Task: estimate the PBEsol result for V10InGa [No. 12] (+1% biaxial strain in the (100) plane).
Answer: lowest optical phonon at the zone centre (negative if imaginary) 68.43 cm⁻¹

Task: estimate the r2SCAN result for Sc3Os2Au [No. 123].
Answer: density of states within about 0.4 eV of the Fermi level 0.403 states/eV per atom and highest zone-centre vibration of the computed cell 332.7 cm⁻¹

Q: What does MACE-MPA-0 (machine-learned potential) give for YScIn2N4 [No. 99]?
A: The volume is 13.2 Å³/atom.

Task: estimate the HISS+SOC result for CaRhSiN [P4/nmm].
Answer: volume 15.5 Å³/atom

Task: estimate the PBEsol result for CdHg3SeS2Te [No. 8].
Answer: volume 28.2 Å³/atom

Task: estimate the PBEsol result for Ca2Zn5O7 [No. 160] (remark: without LO-TO splitting).
Answer: highest zone-center phonon frequency 621 cm-1

Task: estimate the HISS result for TaNi6Sn [P4/mmm] (+2% biaxial strain in the (110) plane).
Answer: lowest optical phonon at the zone centre (negative if imaginary) 109.5 cm⁻¹

Q: What does r2SCAN give for FrCs3Br4 [No. 65] (-1.5% biaxial strain in the (010) plane)?
A: The volume is 48.5 Å³/atom.

Q: What does PBEsol give for hexagonal Gd2O3 (-2.4% biaxial strain in the (10-10) plane)?
A: The volume is 13.6 Å³/atom.
In experiments on unstrained Gd2O3 (Ia-3), the volume is 15.80 Å³/atom (293 K, diffraction).

Q: What does vdW-DF2 give for TiNiGe [No. 62] (+2% uniaxial strain along [010]) (remark: without LO-TO splitting)?
A: The highest zone-center phonon frequency is 264 cm-1.

Q: What does r2SCAN give for Mg2Pd3Sb [No. 164]?
A: The lowest optical phonon at the zone centre (negative if imaginary) is 69.36 cm⁻¹.

Q: What does r2SCAN give for CaFe2O4-type SrIn2O4 (+2.4% uniaxial strain along [001], other dimensions held)?
A: The static dielectric constant is 14.0.
Experiment gives unstrained SrIn2O4 (Pnma) a static permittivity of 11.2 (polycrystal, infrared reflectivity).

Q: What does r2SCAN give for HfRuRhGa [F-43m] (+4.5% biaxial strain in the (001) plane, other dimensions held) (remark: without LO-TO splitting)?
A: The highest zone-center phonon frequency is 196 cm-1.

Task: estimate the MACE-MPA-0 (machine-learned potential) result for Sr4ZnTl [No. 123].
Answer: shear modulus (Hill average) 12.81 GPa, Young's modulus (Hill average) 31.85 GPa, elastic constant C11 42.54 GPa, elastic constant C12 7.55 GPa, elastic constant C13 14.04 GPa and elastic constant C33 30.50 GPa

Q: What does PBEsol give for Mn2W [No. 12]?
A: The volume is 12.5 Å³/atom.

Q: What does EAM (force field) give for PdPtAg2 [F222]?
A: The volume is 15.4 Å³/atom.

Task: estimate the MS2 result for CsKBrI [R3m].
Answer: volume 46.6 Å³/atom

Task: estimate the HSE06 result for MgZn2O3 [No. 119] (-2% biaxial strain in the (001) plane).
Answer: theoretical band gap 3.15 eV
Experimentally, MgZn2O3 (alloy, P63mc) has a band gap of 3.99 eV (film, optical transmission).

Q: What does LDA give for TlAlMo2O8 [No. 164] (remark: doubtful: it includes the strain energy of another functional's geometry)?
A: The formation energy is -2.37 eV/atom.

Q: What does SevenNet-l3i5 (machine-learned potential) give for KIrSe2 [No. 164]?
A: The shear modulus (Hill average) is 24.01 GPa, the Young's modulus (Hill average) is 63.23 GPa, the elastic constant C11 is 94.85 GPa, the elastic constant C12 is 39.04 GPa, the elastic constant C13 is 36.49 GPa and the elastic constant C33 is 104.1 GPa.

Task: estimate the HSE06 result for CoO [R3m] (remark: doubtful).
Answer: theoretical band gap 2.23 eV

Q: What does PBE0 give for LaTlSTe [No. 160]?
A: The theoretical band gap is 2.75 eV.

Task: estimate the HSE06 result for Cs2ZnF5 [P4/mmm] (-1% biaxial strain in the (001) plane) (remark: without LO-TO splitting).
Answer: highest zone-center phonon frequency 475 cm-1

Task: estimate the N12-SX result for PtTe [No. 166] (+2.4% uniaxial strain along [1-100]).
Answer: density of states within about 0.2 eV of the Fermi level 0.375 states/eV per atom and mean Fermi velocity 9.457 10⁵ m/s

Q: What does MGGAC give for In3GaSe2S2 [No. 160] (+2% biaxial strain in the (0001) plane, other dimensions held)?
A: The theoretical smallest direct gap is 1.516 eV.

Q: What does SevenNet-0 (machine-learned potential) give for SnSbO2I [No. 107]?
A: The formation energy is -1.11 eV/atom.

Task: estimate the PBEsol+DMFT result for CoAuSn [No. 139].
Answer: largest lasting moment of a d shell in the paramagnet 0.477 μB, largest instantaneous moment of a d shell 1.475 μB and mass enhancement of the quasiparticles 1.699

Task: estimate the WC result for Nb2Pt [No. 140] (at 6 GPa).
Answer: density of states within about 0.2 eV of the Fermi level 0.955 states/eV per atom

Q: What does r2SCAN+rVV10 give for K [No. 229] (+1% biaxial strain in the (001) plane)?
A: The density of states within about 0.2 eV of the Fermi level is 0.702 states/eV per atom, the mean Fermi velocity is 8.910 10⁵ m/s, the energy relative to the unstrained cell is 0.172 meV/atom and the mean in-plane stress, positive in tension is 0.037 GPa.

Task: estimate the TPSSh result for CdHgZn3S5 [R3m].
Answer: theoretical smallest direct gap 1.654 eV

Task: estimate the PBEsol+U result for Sc2ZnSnO6 [No. 146] (+2% uniaxial strain along [0001]).
Answer: theoretical smallest direct gap 3.277 eV

Q: What does PBEsol give for Li3H3I2ClBr3 [No. 8] (-0.5% biaxial strain in the (001) plane)?
A: The volume is 24.3 Å³/atom.